First-principles data

compound	symmetry	case	theory	remark	highest phonon wavenumber at q = 0 (without LO–TO splitting) [cm^-1]	observed
orthorhombic Au-Bi compound AuBi<sub>4</sub>	Ccce, orthorhombic	-	PET-OMAD-S (machine-learned potential)	without LO-TO splitting	93	-
hexagonal NaMgP (sodium magnesium phosphide)	P6<sub>3</sub>mc, hexagonal	+0.75% (0001) biaxial strain	LDA	without LO-TO splitting	363	-
monoclinic Sc<sub>2</sub>InGaO<sub>6</sub> (scandium indium gallium oxide)	Cm, monoclinic	-	PBE	without LO-TO splitting	670	-
CuPt-ordered InGaP<sub>2</sub>	R3m, rhombohedral	-	GFN1-xTB (tight binding)	without LO-TO splitting	343	InGaP2 (alloy, F-43m): highest zone-centre phonon = 372 cm⁻¹ (infrared transmission)
Sb<sub>2</sub>Se<sub>2</sub>Te	-	2D sheet, -3% in-plane biaxial strain	r²SCAN	without LO-TO splitting	214	-
tetragonal InSc<sub>2</sub>AlN<sub>4</sub> (indium scandium aluminum nitride)	P-4m2, tetragonal	+1.5% (001) biaxial strain	PBEsol	without LO-TO splitting	651	-
Co2PtNi	Cmmm	-	EAM (force field)	without LO-TO splitting	284	-
Pb3ZnS2Se2	Cm	-	LDA	without LO-TO splitting	317	-
CdMg4S5	R3m	-	PBEsol	without LO-TO splitting	398	-
trigonal AuCu<sub>2</sub>Br<sub>3</sub> (gold copper bromide)	P3m1, trigonal	-	PET-OMAD-S (machine-learned potential)	without LO-TO splitting	201	-
cubic perovskite sodium tantalum oxide	-	ε = +3% along [001], all other strain components zero	PBE	without LO-TO splitting	549	-
cubic dicobalt phosphide	Fm-3m, cubic	in the Ir<sub>2</sub>P lattice	PBEsol	without LO-TO splitting	246	-
orthorhombic Ti-Ta-Nb-Al compound Ti<sub>2</sub>TaNbAl<sub>12</sub>	Pmmm, orthorhombic	-	SevenNet-l3i5 (machine-learned potential)	without LO-TO splitting	341	-
fluorite-type cobalt disilicide	Fm-3m, cubic	-1.5% (111) biaxial strain	GFN1-xTB (tight binding)	without LO-TO splitting	349	-
orthorhombic Pd-Au compound Pd<sub>2</sub>Au	Immm, orthorhombic	shear strain of +6.75% between the [100] and [010] directions	PBEsol	without LO-TO splitting	195	-
Ge3C	P2/m	-	PBE	without LO-TO splitting	925	-